First-principles data

At the HSE06 level, TlIn4Br5 [Immm] shows a computed band gap of 1.72 eV.
According to HSE06, HgNiPuO6 [C2/c] has a computed band gap of 2.30 eV.
At the HSE06 level, Ba2CrTe3 [Pnma] shows a computed band gap of 0.27 eV.
According to HSE06, C14H20MnN2O10 [P-1] has a computed band gap of 3.74 eV.
According to HSE06, LaPu2I6 [C2/m] has a computed band gap of 0.00 eV.
According to r2SCAN, Sc3Cu3GeSi2 [P-62m] has a computed band gap of 0.00 eV.
According to HSE06, La2Ni4As3P [P-4m2] has a computed band gap of 0.00 eV.
According to r2SCAN+rVV10, C6H22N4O16P4Zn4 [P-1] has a computed band gap of 4.95 eV.
According to r2SCAN, CoNi4 [R-3m] has a computed band gap of 0.00 eV.
According to HSE06, monoclinic tripotassium sodium diselenate has a computed band gap of 5.96 eV.
At the HSE06 level, CaVSi4O11 [Pna21] shows a computed band gap of 4.81 eV.
At the r2SCAN+rVV10 level, KAm2Cl8 [P-1] shows a computed band gap of 0.00 eV.
At the r2SCAN level, Tb12Os5C15 [P-62m] (remark: 4f levels left out) shows a computed band gap of 0.00 eV.
According to HSE06, CuTcO4Br [P-1] has a computed band gap of 1.92 eV.
According to r2SCAN, BaIrPtGa2 [P4/nmm] has a computed band gap of 0.00 eV.
According to HSE06, CsRb3Se2 [Pmc21] has a computed band gap of 2.82 eV.
According to HSE06, Er2WO6 [P2/c] (remark: 4f levels left out) has a computed band gap of 4.84 eV.
At the r2SCAN level, Fe2HfAl [P4/mmm] shows a computed band gap of 0.00 eV.
At the HSE06 level, Ca2VO4 [I-42d] shows a computed band gap of 2.84 eV.
At the HSE06 level, Fr3NbF8 [I-42m] shows a computed band gap of 6.11 eV.
According to HSE06, scandium orthoniobate [Pnc2] has a computed band gap of 4.92 eV. When ScNbO4 (monoclinic wolframite-type, P2/c) is measured, the band gap is 4.8 eV (powder, UV-vis diffuse reflectance).
According to HSE06, LiNbTe3O12 [P2] has a computed band gap of 3.64 eV.
At the HSE06 level, Rb3PrPm2S6 [C2/m] (remark: 4f levels left out) shows a computed band gap of 3.13 eV.
At the r2SCAN level, Na2PtH8 [C2/m] shows a computed band gap of 4.85 eV.
At the HSE06 level, Rb2PbCl4F2 [C2/m] shows a computed band gap of 3.08 eV.
At the HSE06 level, EuCrF6 [Fm-3m] shows a computed band gap of 3.09 eV.
According to HSE06, NpPtSb [F-43m] has a computed band gap of 0.54 eV.
At the HSE06 level, KTiS2 [R-3m] shows a computed band gap of 1.86 eV.
At the r2SCAN level, Ti2FeCoIr2In2 [P-4m2] shows a computed band gap of 0.00 eV.
According to HSE06, C16H14BaO8 [C2/c] has a computed band gap of 4.19 eV.
At the HSE06 level, C7H12O2 [P21] shows a computed band gap of 6.69 eV.
According to r2SCAN, Ca2AgIn [Fm-3m] has a computed band gap of 0.00 eV.